Computed values

With SG4, we obtain for orthorhombic TaRh5 in Cmmm a cell volume per atom of 14.0 A^3/atom.
With HSE, we obtain for tetragonal BaNi2Sn2O7 in I4/mmm (remark: not the ground state) a cell volume per atom of 12.2 A^3/atom.
Measurements on unstrained LiO (P63/mmc) find a volume of 8.47 Å³/atom (diffraction). With PET-OMAD-S (machine-learned potential), we obtain for hexagonal LiO (lithium peroxide) in P-62m (+3% strain applied along the [1-100] axis) a cell volume per atom of 8.3 A^3/atom.
With PET-OMat-S (machine-learned potential), we obtain for trigonal Li2SrSe2 in P-3m1 a cell volume per atom of 23.4 A^3/atom.
With GGA-PBEsol, we obtain for monoclinic Sc4TiVNi6 in C2/m (pressurized to 15 GPa) a cell volume per atom of 13.1 A^3/atom.
Calculations on orthorhombic InGa2P3 in Cmc2_1 with GGA-PBEsol yield a cell volume per atom of 21.7 A^3/atom.
With HSE, we obtain for tetragonal AgZn2InO4 in I-42m a cell volume per atom of 14.0 A^3/atom.
Calculations on tetragonal MgScZr2 in P4mm with r²SCAN yield a cell volume per atom of 23.3 A^3/atom.
Calculations on cubic Mn2CoAl in F-43m with r²SCAN (remark: doubtful: the run may have ended in a false, metastable or unconverged electronic or spin state) yield a cell volume per atom of 12.9 A^3/atom.
With N12, we obtain for tetragonal NaBiS2 (sodium bismuth sulfide) in I4_1/amd a cell volume per atom of 23.7 A^3/atom.
With BLYP, we obtain for orthorhombic Ir2RhAl3 in Cmmm a cell volume per atom of 14.2 A^3/atom.
Calculations on Ti2CN in P3m1 with GGA-PBEsol yield a cell volume per atom of 9.6 A^3/atom.
With r2SCAN+D3(BJ)-ATM+SOC, we obtain for tetragonal ordered Ga0.8Al0.2N in I-4m2 a cell volume per atom of 11.1 A^3/atom.
Calculations on tetragonal BSi2P in I-42d (pressurized to 6 GPa) with PET-MAD-S 1.6 (machine-learned potential) yield a cell volume per atom of 14.5 A^3/atom.
Calculations on monoclinic Ga2AlInAs3Sb in Cm (+2% biaxial strain parallel to (100)) with GGA-PBEsol yield a cell volume per atom of 26.2 A^3/atom.
Calculations on cubic NiZnTe in F-43m with WC yield a cell volume per atom of 17.3 A^3/atom.
Experiment gives Bi2WO6 (Pca21) at ambient pressure a volume of 13.53 Å³/atom (296 K, diffraction). Calculations on Bi2WO6 in Aea2 (at 6 GPa) with r²SCAN yield a cell volume per atom of 13.0 A^3/atom.
Calculations on monoclinic PbGeSTe in Cm with PET-MAD-S 1.6 (machine-learned potential) yield a cell volume per atom of 28.4 A^3/atom.
With HSE, we obtain for PtAg3 in Pm-3m (+2% uniaxial strain along [001]) a cell volume per atom of 16.9 A^3/atom.
With r²SCAN, we obtain for tetragonal Cu2AlGaS4 in I-4 a cell volume per atom of 18.5 A^3/atom.
Experimentally, Ti2Pd3 (Cmcm) has a volume of 15.33 Å³/atom (diffraction). With HSE, we obtain for monoclinic Ti2Pd3 in C2/m (remark: doubtful: it relaxed to a cell whose proportions differ from the given one's by over 8%) a cell volume per atom of 15.2 A^3/atom.
With LDA, we obtain for Ca2O2BrCl2 in C2/m a cell volume per atom of 20.0 A^3/atom.
Calculations on In3Al2P4Sb in Imm2 (+1.6% uniaxial strain along [100]) with r²SCAN yield a cell volume per atom of 25.4 A^3/atom.
With mBEEF, we obtain for BaNi2Si in Pmmn a cell volume per atom of 19.7 A^3/atom.